DFT results

compound  space group  case  functional  remark  volume [Å³/atom]  experimental value
Y4SnAsS2  P2/m  -  HSE03  -  24  -
Na2IrF6  P-31m  +0.5% biaxial strain in the (0001) plane  MACE-MPA-0 (machine-learned potential)  -  14  -
Co5Al4  I4/mmm  -1.5% biaxial strain in the (001) plane  DFT-PBEsol  -  12  -
Pb4CdSe3Te2  R-3m  -  DFT-PBEsol  -  29  -
Nb3TeI7  P3m1  -1.6% uniaxial strain along [11-20]  PET-OMAD-S+D3(BJ) (machine-learned potential)  -  28  -
Au  I4/mmm  -  DFT-PBEsol  -  17  Au (Fm-3m): volume = 16.88 Å³/atom (293 K, diffraction)
AuCd2SnBi  P3m1  -  WC  -  26  -
Ga5P2AsSb2  I-4m2  -  DFT-PBEsol  -  24  -
BaSrTi2O6  P4mm  +0.8% biaxial strain in the (001) plane  rigid-ion Morse (force field)  doubtful  13  -
BaAg2Pd  Cmcm  +1.6% biaxial strain in the (100) plane  SG4  -  24  -
MoRh8  I4/mmm  -1% biaxial strain in the (001) plane  DFT (r2SCAN)  -  14  -
SrCuO2  Cmcm  -  hybrid DFT (HSE06)  -  14  -
In3Al2As2Sb3  Cm  +1% biaxial strain in the (001) plane  PET-OMAD-S (machine-learned potential)  -  30  -
Mn2Co2Ni5  C2/m  -  MACE-MPA-0 (machine-learned potential)  -  11  -
HgF  I4/mmm  -  HSE06+D3  -  19  volume = 18.25 Å³/atom (diffraction)
Pb4Sn2Se3Te3  Cm  at 1.5 GPa  CHGNet 0.3.0 (machine-learned potential)  -  31  -
MgRuCuZn  Pmmm  +1.2% biaxial strain in the (001) plane  DFT (LDA)  -  13  -
Ag3PSe4  P-43m  -  DFT (r2SCAN)  -  25  -
CsInI3  R-3  -  DFT-PBEsol  -  44  -
GdAgO2  R-3m  -  hybrid DFT (HSE06)  -  17  -
SrRu2O6  P-31m  -  vdW-DF-cx  -  14  -
CdAuGa  Pnma  -  DFT-PBEsol  -  19  -
Ta6TiRu  I4/mmm  -  DFT-PBEsol  -  17  -
SiPb  I-4m2  -  PET-OMat-S (machine-learned potential)  -  25  -
Ba4AsS3  Pm-3m  -  DFT-PBEsol  -  33  -
RbPaF6  Cmme  at 2.5 GPa  PET-MAD-S 1.6+D3(BJ) (machine-learned potential)  -  16  RbPaF6 (Cmme) at ambient pressure: volume = 17.73 Å³/atom (diffraction)
CS2  Pnma  -  SevenNet-0+D3(BJ) (machine-learned potential)  -  29  -
Ga2S3  Cm  +1.6% uniaxial strain along [001]  DFT (r2SCAN)  -  24  unstrained Ga2S3 (Cc): volume = 21.34 Å³/atom (294 K, diffraction)
YScTl2Se4  P-1  P2/m order  DFT-PBEsol  -  26  -
BaCaZnSe3  Cm  -  DFT (r2SCAN)  -  29  -
InGaCdO4  R3m  -  MACE-MPA-0 (machine-learned potential)  -  13  -
Fe3Pt4Al  Pmmm  -  DFT (r2SCAN)  -  14  -